Simulation summary

LDA gives zinc-blende TaN (No. 216) a volume of 12.8 Å³ per atom. Measurements on TaN (P6/mmm) find a volume of 11.28 Å³/atom (diffraction). MACE-MPA-0 (machine-learned potential) predicts that Li<sub>6</sub>MgCl<sub>8</sub> Suzuki phase (remark: without LO-TO splitting) has a highest phonon wavenumber at q = 0 (without LO–TO splitting) of 383 cm^-1. PBE+D3 gives HAsTe<sub>3</sub> (No. 148) a volume of 23.9 Å³ per atom. PBEsol gives BaSbCl (No. 9) (+1% strain applied along the [010] axis) a strain energy E<sub>s</sub> of 0.030 meV/atom and a uniaxial stress (tension positive) of 0.064 GPa. PBE+U predicts that EuGa<sub>2</sub>B<sub>2</sub>O<sub>7</sub> (No. 63) has a formation energy per atom of -2.75 eV/atom. PBE gives LaAl<sub>3</sub>O<sub>6</sub> (No. 156) (remark: doubtful) a harmonic mean of the directional hole effective masses of 5.064 m0. r²SCAN gives SnSi<sub>5</sub> (No. 187) a volume of 22.3 Å³ per atom. rev-vdW-DF2 gives AlN (P-6m2) a formation energy per atom of -1.12 eV/atom. In experiments on AlN (hexagonal, P63mc), the formation enthalpy is -318 kJ/mol (298 K). LDA predicts that Sc<sub>2</sub>Sb<sub>2</sub>Se<sub>3</sub>Te<sub>3</sub> (No. 8) has a volume of 26.1 Å³ per atom. GFN1-xTB (tight binding) gives WMo3S6Se2 (Cm) (+4.5% biaxial strain in the (100) plane, other dimensions held) (remark: doubtful: it relaxed to a cell whose proportions differ from the given one's by over 8%) a computed energy gap of 0.46 eV. PBEsol predicts that γ-CuCl has a volume of 18.6 Å³ per atom. Experiment gives it a volume of 19.90 Å³/atom (diffraction). revTPSS predicts that Sn<sub>3</sub>Ge<sub>3</sub>Si<sub>6</sub>N<sub>16</sub> (No. 1) has a computed energy gap of 2.71 eV.